Ti2WAl5 (P4/mmm)
functional: DFT (PBE)
N(E) within ~0.2 eV of EF: 0.521 states/eV per atom

fluorite-type scandium dihydride (Fm-3m)
functional: DFT (PBEsol)
N(E) within ~0.2 eV of EF: 0.233 states/eV per atom
mean carrier speed at the Fermi energy: 5.660 10⁵ m/s
modulus of rigidity (Hill average): 66.35 GPa
E_Hill: 163.9 GPa
single-crystal elastic constant C11: 167.8 GPa
single-crystal elastic constant C12: 70.67 GPa

LaAuGe (P6_3mc), +0.75% biaxial strain parallel to (0001)
functional: r2SCAN+SOC
remark: doubtful
N(E) within ~0.2 eV of EF: 0.177 states/eV per atom

fluorite-type AuGa2, +2.4% strain along [001], no Poisson relaxation
functional: DFT (r2SCAN)
N(E) within ~0.2 eV of EF: 0.299 states/eV per atom
mean carrier speed at the Fermi energy: 11.58 10⁵ m/s
directionally averaged bare plasma frequency: 7.707 eV
Drude ħω_p (ab-plane component): 7.618 eV
Drude plasma frequency for light polarized along c: 7.883 eV
mean ρ0 × λ over crystal directions: 10.39 10⁻¹⁶ Ω m²

NaZnSb (P4/nmm), +2% biaxial strain in the (001) plane, other dimensions held
functional: DFT (PBEsol)
N(E) within ~0.2 eV of EF: 0.131 states/eV per atom
directionally averaged bare plasma frequency: 1.883 eV
Drude ħω_p (ab-plane component): 2.272 eV
Drude plasma frequency for light polarized along c: 0.561 eV
mean ρ0 × λ over crystal directions: 73.83 10⁻¹⁶ Ω m²
in-plane ρλ product: 52.95 10⁻¹⁶ Ω m²

TiCu (P3m1)
functional: DFT (r2SCAN)
N(E) within ~0.2 eV of EF: 0.842 states/eV per atom
mean carrier speed at the Fermi energy: 2.078 10⁵ m/s
single-crystal elastic constant C11: 110.6 GPa
single-crystal elastic constant C12: 108.0 GPa
single-crystal elastic constant C13: 106.1 GPa
single-crystal elastic constant C33: 214.2 GPa

ZrHfC2 (P-6m2)
functional: DFT (PBEsol)
N(E) within ~0.2 eV of EF: 0.095 states/eV per atom

Mo (molybdenum)
functional: DFT (PBE)
N(E) within ~0.2 eV of EF: 0.633 states/eV per atom
mean carrier speed at the Fermi energy: 7.740 10⁵ m/s
modulus of rigidity (Hill average): 117.5 GPa
E_Hill: 306.5 GPa
single-crystal elastic constant C11: 460.5 GPa
single-crystal elastic constant C12: 161.6 GPa
expt.: shear modulus 120 GPa (polycrystal, arc-cast), Young's modulus 329 GPa (wire), C11 463.7 GPa (single crystal, 273 K), C12 176 GPa (bcc)

A15 Ta3Si (Pm-3n)
functional: DFT (r2SCAN)
N(E) within ~0.2 eV of EF: 1.012 states/eV per atom

B2 cobalt aluminide, +1.6% biaxial strain parallel to (001)
functional: DFT (LDA)
N(E) within ~0.2 eV of EF: 0.470 states/eV per atom
mean carrier speed at the Fermi energy: 3.121 10⁵ m/s
directionally averaged bare plasma frequency: 4.080 eV
Drude ħω_p (ab-plane component): 4.153 eV
Drude plasma frequency for light polarized along c: 3.928 eV
mean ρ0 × λ over crystal directions: 15.98 10⁻¹⁶ Ω m²

AlB2-type yttrium diboride, external pressure of 8 GPa
functional: DFT (PBEsol)
N(E) within ~0.2 eV of EF: 0.338 states/eV per atom
mean carrier speed at the Fermi energy: 5.870 10⁵ m/s
modulus of rigidity (Hill average): 177.4 GPa
E_Hill: 411.9 GPa
single-crystal elastic constant C11: 429.1 GPa
single-crystal elastic constant C12: 58.87 GPa

In (I4/mmm)
functional: DFT (r2SCAN)
N(E) within ~0.2 eV of EF: 0.413 states/eV per atom
mean carrier speed at the Fermi energy: 16.00 10⁵ m/s
single-crystal elastic constant C11: 47.86 GPa
single-crystal elastic constant C12: 39.05 GPa
single-crystal elastic constant C13: 39.20 GPa
single-crystal elastic constant C33: 47.68 GPa
expt.: C11 44.5 GPa (single crystal, 293 K), C12 39.5 GPa (single crystal, 293 K), C13 41.5 GPa (tetragonal, single crystal), C33 45.15 GPa (bct, single crystal, 300 K)

ε-TiH2 (I4/mmm)
functional: RPBE
N(E) within ~0.2 eV of EF: 0.440 states/eV per atom
mean carrier speed at the Fermi energy: 2.241 10⁵ m/s
directionally averaged bare plasma frequency: 2.981 eV
Drude ħω_p (ab-plane component): 2.933 eV
Drude plasma frequency for light polarized along c: 3.076 eV
mean ρ0 × λ over crystal directions: 15.38 10⁻¹⁶ Ω m²

B1 scandium nitride, -3.6% biaxial strain parallel to (001)
functional: DFT (PBEsol)
N(E) within ~0.2 eV of EF: 0.037 states/eV per atom
E_strain: 49.89 meV per atom
avg. in-plane stress (+ = tension): -21.77 GPa

Li (Im-3m), -4.5% biaxial strain in the (001) plane, other dimensions held
functional: WC
N(E) within ~0.2 eV of EF: 0.466 states/eV per atom
mean carrier speed at the Fermi energy: 8.372 10⁵ m/s
directionally averaged bare plasma frequency: 6.971 eV
Drude ħω_p (ab-plane component): 6.987 eV
Drude plasma frequency for light polarized along c: 6.940 eV
mean ρ0 × λ over crystal directions: 8.817 10⁻¹⁶ Ω m²
expt.: unstrained Li (Im-3m): plasma energy 6.4 eV (by fitting optical data), plasma energy 6.4 eV (Drude fit to optical data)

bcc sodium
functional: DFT (PBEsol)
N(E) within ~0.2 eV of EF: 0.466 states/eV per atom
mean carrier speed at the Fermi energy: 10.47 10⁵ m/s
modulus of rigidity (Hill average): 2.83 GPa
E_Hill: 7.58 GPa
single-crystal elastic constant C11: 8.87 GPa
single-crystal elastic constant C12: 7.42 GPa
expt.: shear modulus 2.53 GPa, Young's modulus 6.8 GPa (bcc), C11 7 GPa (bcc, single crystal, 298 K), C12 6.1 GPa (bcc, single crystal, 298 K)